Within SevenNet-0 (machine-learned potential), tetragonal InGa2ScN4 (P-42m, no. 111) is found to have a volume of 13.5 Å³ per atom. cubic GaAl3N4 (P-43m, no. 215) was studied in DFT-r2SCAN, where its hole mass (harmonic mean over directions) equals 0.640 m_e. cubic W4AlS8 (F-43m, no. 216) was studied in DFT-PBEsol, where its density of states within about 0.4 eV of the Fermi level equals 0.508 states/eV per atom. monoclinic AlScO3 (C2/m, no. 12) was studied in DFT-HSE06, where its calculated smallest direct gap equals 6.431 eV. tetragonal CdMn4P4S (I4/mmm, no. 139) was studied in PW91, where its density of states within about 0.2 eV of the Fermi level equals 0.587 states/eV per atom, its spin polarisation near the Fermi level equals -38.57 % and its largest spin moment on one atom equals 3.054 μB. monoclinic SnCdSeTe (Pm, no. 6) (on the lattice of SnGeSeTe) was studied in rev-vdW-DF2, where its density of states within about 0.2 eV of the Fermi level equals 0.211 states/eV per atom. hexagonal CaHgGeSb2 (P-6m2, no. 187) (-1.6% biaxial strain in the (0001) plane) was studied in DFT-PBEsol, where its volume equals 30.3 Å³ per atom. beta-gallium(II) sulfide (P63/mmc, no. 194) (started as P63/mmc) was studied in PBE+D3(BJ), where its volume equals 21.5 Å³ per atom. Experimentally, GaS (P63/mmc) has a volume of 21.57 Å³/atom (diffraction). Within DFT-PBEsol, 1T-TaS2 (P-3m1) (-0.5% uniaxial strain along [1-100]) is found to have a calculated band gap of 0.00 eV. Within DFT-PBE, Au2GaAl3 (Pmmm) is found to have a lattice constant a of 3.675 Å, a lattice constant b of 4.025 Å, a lattice constant c of 7.862 Å, a density of 7.776 g/cm³, a mean distance to the nearest neighbour of 2.701 Å and a shortest distance from Al to its first shell of neighbours of 2.686 Å. trigonal Cr3TaCN3 (P3m1, no. 156) (-0.8% uniaxial strain along [0001]) was studied in WC, where its density of states within about 0.2 eV of the Fermi level equals 0.416 states/eV per atom. Within HSE06@PBE, MgZn2O3 (Cm) (-1% uniaxial strain along [010]) is found to have a calculated band gap of 3.13 eV. Experimentally, MgZn2O3 (alloy, P63mc) has a band gap of 3.99 eV (film, optical transmission). Ga6Se5S (Cm) was studied in PBE+D3(BJ), where its energy of formation equals -0.59 eV per atom. Within PET-OMat-S (machine-learned potential), hexagonal W5MoN6 (P-6m2, no. 187) (+1.5% biaxial strain in the (0001) plane) is found to have an energy relative to the unstrained cell of 7.509 meV/atom and a mean in-plane stress, positive in tension of 7.498 GPa. SeS2 (C2) was studied in PBE+D3(BJ), where its lattice constant a equals 7.142 Å, its lattice constant b equals 4.295 Å, its lattice constant c equals 9.291 Å, its density equals 3.335 g/cm³, its mean distance to the nearest neighbour equals 2.138 Å and its β of the conventional cell equals 90.78 °. BiSbO4 (Cmmm) (+0.8% uniaxial strain along [001]) was studied in PBE+D3, where its energy relative to the unstrained cell equals 0.595 meV/atom and its uniaxial stress, positive in tension equals 1.589 GPa. Within Stillinger-Weber (force field), hexagonal ZnTe (zinc telluride) (P63mc, no. 186) (+2% biaxial strain in the (0001) plane) is found to have a volume of 29.0 Å³ per atom. In the lab, unstrained ZnTe (F-43m) shows a volume of 28.08 Å³/atom (diffraction). tetragonal perovskite lead titanate was studied in WC, where its calculated smallest direct gap equals 2.205 eV. rutile germanium dioxide (P42/mnm, no. 136) (+0.8% uniaxial strain along [100]) was studied in GLLB-SC, where its calculated smallest direct gap equals 2.938 eV. In the lab, unstrained GeO2 (rutile, P42/mnm) shows a band gap of 4.68 eV (10 K, optical absorption). orthorhombic CaZn3O4 (Amm2, no. 38) was studied in MACE-MPA-0 (machine-learned potential), where its volume equals 13.7 Å³ per atom. monoclinic BaPd2As2 (C2/m, no. 12) was studied in DFT-PBE, where its volume equals 22.0 Å³ per atom. Within DFT-PBE, triclinic Zn4SnGeSi2N8 (P1, no. 1) is found to have a lattice constant a of 5.232 Å, a lattice constant b of 5.498 Å, a lattice constant c of 6.476 Å, a density of 5.537 g/cm³, a mean distance to the nearest neighbour of 1.857 Å and a shortest distance from N to its first shell of neighbours of 1.744 Å. Within DFT-r2SCAN, trigonal K3LiCr2O8 (P-3m1, no. 164) (remark: doubtful: it includes the strain energy of another functional's geometry) is found to have an energy of formation of -2.09 eV per atom. Within DFT-PBE, columbite titanium dioxide (remark: doubtful) is found to have a volume of 10.5 Å³ per atom. Experiment gives TiO2 (P42/mnm) a volume of 10.41 Å³/atom (diffraction).